{"compound": "AgAl3As2Te2", "space_group": "No. 115", "method": "r2SCAN+rVV10, without spin-orbit coupling, over all directions", "mean electron effective mass [m_e]": 0.42}
{"compound": "half-Heusler LiGaSi", "method": "r²SCAN", "formation energy [eV/atom]": -0.21}
{"compound": "LiGd2RuO6(11-3)", "space_group": "No. 14", "method": "r²SCAN", "surface energy [J/m2]": 1.22}
{"compound": "Ba9Ca3La4Fe8O30", "space_group": "P1", "method": "HSE06, on the structure from r2SCAN+U", "electronic permittivity": 4.13}
{"compound": "lanthanum beryllate", "space_group": "No. 15", "method": "HSE", "computed least direct gap [eV]": 5.77, "density [g/cm³]": 6.11, "energy above competing phases [meV/atom]": 27, "observed": "density = 6.061 g/cm³ (monoclinic, single crystal, X-ray density, X-ray diffraction)"}
{"compound": "brownmillerite barium indate", "method": "r²SCAN", "largest coupling of a longitudinal thickness vibration [%]": 0.8, "largest longitudinal piezoelectric strain coefficient [pC/N]": 5.1, "largest longitudinal piezoelectric stress coefficient [C/m²]": 0.41, "largest transverse coefficient e31,f of a clamped film [C/m²]": 0.73, "largest longitudinal piezoelectric voltage coefficient [mV m/N]": 37.5, "largest harvesting figure e31,f²/ε [GPa]": 3.5}
{"compound": "AgCu2PS4", "space_group": "No. 31", "method": "HSE", "computed least direct gap [eV]": 2.66, "computed band gap with spin-orbit coupling [eV]": 2.48, "density [g/cm³]": 4.33, "energy above competing phases [meV/atom]": -3}
{"compound": "Y12Cu5Bi", "space_group": "Immm", "method": "Meep, on r2SCAN", "contrast of the mask's dense lines [%]": 95.1, "mask's difference in best focus between two pitches [nm]": 11.2}
{"compound": "KLi2As", "space_group": "No. 59", "method": "r2SCAN+rVV10", "net magnetic moment [μB/atom]": 0.00}
{"compound": "ZrOS", "space_group": "P213", "method": "r²SCAN", "lattice thermal conductivity in its best direction at 300 K by the Boltzmann equation in r2SCAN [W/(m K)]": 9.13}
{"compound": "zinc telluride", "space_group": "No. 216", "system": "temperature: 300", "method": "Boltzmann equation in r2SCAN+rVV10", "mean lattice thermal conductivity at 300 K by the Boltzmann equation in r2SCAN [W/(m K)]": 20.55, "lattice thermal conductivity in its worst direction at 300 K by the Boltzmann equation in r2SCAN [W/(m K)]": 20.55, "ratio of the best direction's lattice thermal conductivity to the worst's at 300 K by the Boltzmann equation in r2SCAN": 1.00, "mean width of the phonons, as a share of their frequency, at 300 K by the Boltzmann equation in r2SCAN [%]": 1.07, "share of the lattice thermal conductivity that is tunnelling between modes at 300 K by the Boltzmann equation in r2SCAN [%]": 0.71, "observed": "thermal conductivity = 18 W/(m K) (300 K)"}
{"compound": "A15 trivanadium silicide(110)", "method": "GGA-PBEsol", "surface energy [J/m2]": 2.87}
{"compound": "tetraindium triselenide", "space_group": "No. 58", "method": "GGA-PBEsol", "bulk modulus [GPa]": 35}
{"compound": "BaCdO2", "space_group": "Pnma", "method": "r2SCAN+rVV10", "shear modulus [GPa]": 42, "Young's modulus [GPa]": 111}
{"compound": "Hf2Ni2Rh4B", "space_group": "No. 139", "method": "r2SCAN, Reuss's bound at 300 K", "Reuss bulk modulus at 300 K by r2SCAN [GPa]": 222.0}
{"compound": "tetragonal silver gallium sulfide", "method": "r²SCAN", "electronic permittivity by r2SCAN": 6.26, "observed": "electronic permittivity = 5.7 (optical reflectivity)"}